First-principles data

Calculations on trigonal BaZn2Bi2 (space group P-3m1) with PET-OMAD-S (machine-learned potential) yield a mean atomic volume of 30.3 Å³/atom.
Calculations on Mg2SnSiAs4 (space group I-4) (-1% biaxial strain in the (100) plane) with GLLB-SC (remark: doubtful) yield a CBM effective mass of 0.16 m0.
Calculations on andalusite (Al2SiO5) with rigid-ion Morse (force field) yield a mean atomic volume of 10.5 Å³/atom. Experimentally, it has a volume of 10.71 Å³/atom (295 K, diffraction).
With optPBE-vdW, we obtain for cubic VPt7 (space group Fm-3m) (at 2 GPa) a mean atomic volume of 15.5 Å³/atom.